Computed values

Crystal; Space group; System; Method; Remark; Result; experimental value
ε1-tricopper germanide; Pmmn; -; DFT-r2SCAN; -; energy of formation 0.01 eV/atom; -
orthorhombic Ti4CuO2; Cmcm; (001) slab; DFT-r2SCAN; -; surface energy 1.84 J/m2; -
orthorhombic MoNiB2; Pnma; -; r2SCAN with the coupling to phonons; -; Sommerfeld coefficient γ in r2SCAN, with any correction for spin-orbit coupling 2.48 mJ/(mol K²); -
monoclinic SmBi3S6; P2_1/m; (101) slab; r2SCAN+rVV10; 4f levels left out; ionization energy 6.01 eV; -
rhombohedral La2Mg3Al; R-3m; -; DFT-r2SCAN; -; "density 3.96 g/cm³; energy above competing phases 13 meV/atom; cohesive energy 3.01 eV/atom; states at Fermi level 0.66 per eV per atom"; -
rhombohedral BaHf(BO3)2; R-3c; -; DFT-PBEsol; -; volume 12.9 Å³/atom; BaHf(BO3)2 (R3c): volume = 13.00 Å³/atom (295 K, diffraction)
Hf3CS3; R3m; -; r2SCAN, with independent particles; -; "film's extinction coefficient k at 365 nm 1.54; film's refractive index n at 365 nm 2.56"; -
monoclinic V2F7; C2/c; -; r2SCAN+U; -; "shear modulus 19 GPa; Young's modulus 47 GPa"; -